DFT results

The (100) face of orthorhombic ordered Cd0.2Zn0.8S0.2Se0.8 (No. 44) (8.2 Å thin film) was studied in PBE+D3 (remark: doubtful: it includes the strain energy of another functional's geometry), where its surface energy per unit area equals 0.58 J m⁻².
Within optB88-vdW, a Sn_Hg⁰ center in trigonal SnHgNP (No. 156) (supercell size: 36 atoms, reference: pure elements) (remark: doubtful: it includes the strain energy of another functional's geometry) is found to have a ΔE_f of -0.88 eV.
Within DFT-PBEsol, trigonal AlGa2P3 (No. 156) is found to have an a-axis lattice constant of 3.853 angstrom, a c of 9.434 angstrom, a ρ_calc of 3.550 g/cm3, a mean nearest-neighbour (NN) spacing of 2.357 angstrom and a minimum atomic pair distance r_min of 2.353 angstrom.
Within DFT-PBEsol, tetragonal ordered LiZnSb0.5P0.5 (No. 115) (remark: doubtful: the gap is so narrow that the bands may be inverted) is found to have an effective mass of electrons of 0.08 m_e.
Within DFT-r2SCAN, the (10-10) face of hexagonal ordered Si0.5Ge0.5 (No. 186) (13.6 Å film with H-terminated surfaces) is found to have an ionisation energy of 4.47 eV.
A Sc_Hf⁰ center in trigonal Hf2ScC3 (No. 164) (supercell size: 24 atoms, reference: pure elements) was studied in PET-OMAD-S (machine-learned potential), where its ΔE_f equals 1.58 eV.
Within CHGNet 0.3.0 (machine-learned potential), orthorhombic AlGa2SbAs2 (No. 44) is found to have a volume of 25.6 Å^3/atom.
Within DFT (LDA), a P_S center (site 1 of 6) in trigonal ordered Hg0.5Zn0.5S (No. 156) (1 of 18 replaced) (remark: doubtful: it includes the strain energy of another functional's geometry) is found to have a substitution energy of 1.60 eV.
Within DFT-PBEsol, the (10-10) face of hexagonal close-packed Tc (14.1 Å thin film) is found to have a mean nearest-neighbour (NN) spacing of 2.655 angstrom, a film thickness (nucleus to nucleus) of 12.36 angstrom and a minimum atomic pair distance r_min of 2.613 angstrom.
Within DFT-PBE, orthorhombic NiRuSi2 (No. 31) is found to have a minimum optical phonon frequency ω_min at the Γ point (imaginary modes negative) of 118.5 cm-1.
Within HSE06@PBE, monoclinic ordered ZrSnS3.5Se0.5 (No. 8) is found to have a calculated widest DOS gap near the Fermi level E_F of 1.103 eV and a calculated E_LUMO − E_HOMO of 1.103 eV.
Within rigid-ion Morse (force field), SnGeSi6O16 (C2/m) is found to have a volume of 8.9 Å^3/atom.
Within DFT-PBEsol, a V_Al⁰ center (site 1 of 3) in rhombohedral Al5Ag2 (No. 166) (supercell size: 28 atoms) is found to have a DOS within ~0.4 eV of E_F of 0.327 states/eV per atom.
Within DFT-PBEsol, tetragonal CuAg (No. 129) is found to have a DOS within ~0.2 eV of E_F of 0.280 states/eV per atom and a ⟨v_F⟩ of 10.93 10⁵ m/s.
A B_i⁰ center in B27 FeB (supercell size: 32 atoms) was studied in DFT-PBE, where its displacement d_max of the most displaced host atom equals 0.224 angstrom.
Within DFT-PBE, monoclinic ordered Cs0.5K1.5AgBi (No. 6) is found to have an effective mass of electrons of 0.17 m_e.
Within DFT-r2SCAN, BaPd2BiAs (P4mm) is found to have a volume of 25.1 Å^3/atom.
Within DFT-PBE, In substituting for Ga in GaFeO3 (R32) (1 in 8) (remark: not the ground state) is found to have a substitution energy of 0.93 eV.
Within DFT-PBEsol, a sheet of MgSnGe4O6 (remark: doubtful: the cell and its end members may not have kept one structure) is found to have an E_mix (reference: MgSn5O6 and MgGe5O6 sheets of the same type) of -0.997 meV/atom.
A P_Al⁰ center (next to 4 P) in tetragonal ordered AlP0.75As0.25 (No. 115) (referenced to the elemental phases, 32 atoms per supercell, biaxial ε_∥ = +1.5% in (001)) was studied in DFT-r2SCAN (remark: doubtful: it includes the strain energy of another functional's geometry), where its ΔE_f equals 3.37 eV.
Pb5CdTe6 (P-1) was studied in DFT-HSE06 (remark: doubtful), where its calculated widest DOS gap near the Fermi level E_F equals 1.168 eV and its calculated E_LUMO − E_HOMO equals 1.168 eV.
CdI2-type PtSe2 was studied in DFT (LDA), where its volume equals 20.0 Å^3/atom. Measurements on it find a volume of 20.18 Å³/atom (diffraction).
Within HSE06@PBE, trigonal Mg3SiGe2N6 (No. 157) is found to have a calculated VBM–CBM gap of 1.86 eV.
cubic Zr2HO3 (No. 224) was studied in DFT-PBE (remark: doubtful), where its DOS within ~0.4 eV of E_F equals 0.542 states/eV per atom.
The (100) face of tetragonal NbRuSr2O6 (No. 87) (11.1 Å thin film) was studied in RPBE, where its calculated VBM–CBM gap equals 0.00 eV.
A Ga_Cd center in orthorhombic SnCdCu2Te2S2 (No. 42) (with 20% gallium) was studied in DFT (LDA), where its calculated E_LUMO − E_HOMO equals 0.000 eV.
Within rev-vdW-DF2, a 2D sheet of rhombohedral SnSb2Te4 (No. 166) (layer count 1) is found to have a calculated E_g (direct) of 0.746 eV.
Within SCAN, orthorhombic Mo2TaN3 (No. 25) is found to have a DOS within ~0.4 eV of E_F of 0.427 states/eV per atom.
V4ON3 (Pm-3m) was studied in DFT-r2SCAN, where its bulk modulus B_0 equals 320 GPa.
Within DFT-PBEsol, B2 RhFe is found to have a volume of 13.0 Å^3/atom. Experiment gives it a volume of 13.41 Å³/atom (diffraction).
The (010) face of orthorhombic ZrP2 (No. 62) (3.5 Å thin film) was studied in DFT (LDA), where its vacuum work function equals 4.66 eV.
Within DFT (LDA), rhombohedral ordered Zn0.75Cd0.25Cl2 (No. 166) is found to have a minimum optical phonon frequency ω_min at the Γ point (imaginary modes negative) of 53.92 cm-1.